{"formula": "NiV2O6", "sg": "P42/mnm", "xc": "r²SCAN+U", "average volume per atom [Å³/atom]": 10, "experimental value": "NiV2O6 (P-1): volume 10.88 Å³/atom (diffraction)"}
{"formula": "orthorhombic In5Zn3Ba2", "sg": "#72", "xc": "DFT (r2SCAN)", "average volume per atom [Å³/atom]": 26}
{"formula": "orthorhombic W5Ta6Ti", "sg": "#71", "xc": "DFT (r2SCAN)", "average volume per atom [Å³/atom]": 17}
{"formula": "laurionite-type barium hydroxide iodide", "xc": "DFT (r2SCAN)", "average volume per atom [Å³/atom]": 25}
{"formula": "HgBeS2", "sg": "I-42d", "xc": "r²SCAN+rVV10", "average volume per atom [Å³/atom]": 19}
{"formula": "orthorhombic Al3Fe3Mn2", "sg": "#71", "xc": "DFT (r2SCAN)", "average volume per atom [Å³/atom]": 13}
{"formula": "Mg2Pd3In3", "sg": "R-3m", "xc": "DFT (r2SCAN)", "average volume per atom [Å³/atom]": 20}
{"formula": "Sc2InS", "sg": "P63/mmc", "xc": "DFT (r2SCAN)", "average volume per atom [Å³/atom]": 21}
{"formula": "tetragonal Dy2CO", "sg": "#141", "xc": "DFT (r2SCAN)", "average volume per atom [Å³/atom]": 15}
{"formula": "tetragonal AlNi2Ge3", "sg": "#115", "xc": "DFT (r2SCAN)", "average volume per atom [Å³/atom]": 15}
{"formula": "tetragonal barium yttrium tantalate", "xc": "hybrid DFT (HSE06)", "average volume per atom [Å³/atom]": 15}
{"formula": "monoclinic InBiS2", "sg": "#11", "xc": "r²SCAN+rVV10", "average volume per atom [Å³/atom]": 26}
{"formula": "trigonal Rh3Zr2Li", "sg": "#164", "xc": "DFT (r2SCAN)", "average volume per atom [Å³/atom]": 16}
{"formula": "orthorhombic In4RhBa", "sg": "#51", "xc": "DFT (r2SCAN)", "average volume per atom [Å³/atom]": 26}
{"formula": "cubic IrNiSi", "sg": "#216", "xc": "DFT (r2SCAN)", "average volume per atom [Å³/atom]": 13}
{"formula": "monoclinic Ag2GeS3", "sg": "#14", "xc": "DFT (r2SCAN)", "average volume per atom [Å³/atom]": 22, "experimental value": "Ag2GeS3 (Cmc21): volume 22.06 Å³/atom (diffraction)"}
{"formula": "orthorhombic Cd5Te4S", "sg": "#44", "xc": "r²SCAN+rVV10", "average volume per atom [Å³/atom]": 32}
{"formula": "cubic PbLa3C", "sg": "#221", "xc": "DFT (r2SCAN)", "average volume per atom [Å³/atom]": 29}
{"formula": "cubic CrAgRb2Cl6", "sg": "#225", "xc": "DFT (r2SCAN)", "average volume per atom [Å³/atom]": 26}
{"formula": "tetragonal SnGa2MgN4", "sg": "#121", "xc": "DFT (r2SCAN)", "average volume per atom [Å³/atom]": 13}
{"formula": "orthorhombic In4PtY", "sg": "#63", "xc": "DFT (r2SCAN)", "average volume per atom [Å³/atom]": 23}
{"formula": "hexagonal ZnAgBa", "sg": "#187", "xc": "DFT (r2SCAN)", "average volume per atom [Å³/atom]": 29}
{"formula": "orthorhombic Si2S", "sg": "#63", "xc": "optB86b-vdW", "average volume per atom [Å³/atom]": 21}
{"formula": "monoclinic Ca6OS5", "sg": "#12", "xc": "hybrid DFT (HSE06)", "average volume per atom [Å³/atom]": 21}
{"formula": "B2 TlMg", "xc": "DFT (r2SCAN)", "average volume per atom [Å³/atom]": 24, "experimental value": "volume 23.88 Å³/atom (diffraction)"}
{"formula": "orthorhombic SnZn2GeN4", "sg": "#31", "xc": "hybrid DFT (HSE06)", "average volume per atom [Å³/atom]": 12}
{"formula": "C14 Be2V", "xc": "DFT (r2SCAN)", "average volume per atom [Å³/atom]": 10}
{"formula": "Ca2PdGe3", "sg": "P6/mmm", "xc": "DFT (r2SCAN)", "average volume per atom [Å³/atom]": 22, "experimental value": "volume 21.82 Å³/atom (diffraction)"}
{"formula": "MoSi2-type Al2Fe", "sg": "#139", "xc": "DFT (r2SCAN)", "average volume per atom [Å³/atom]": 13}
{"formula": "Cu2MgSiTe4", "sg": "I-4", "xc": "r²SCAN+rVV10", "average volume per atom [Å³/atom]": 27}
{"formula": "α-zirconium oxide phosphate", "xc": "DFT (r2SCAN)", "average volume per atom [Å³/atom]": 13, "experimental value": "Zr2O(PO4)2 (Cmce): volume 13.06 Å³/atom (diffraction)"}
{"formula": "rhombohedral Zr3Sc5N8", "sg": "#166", "xc": "DFT (r2SCAN)", "average volume per atom [Å³/atom]": 12}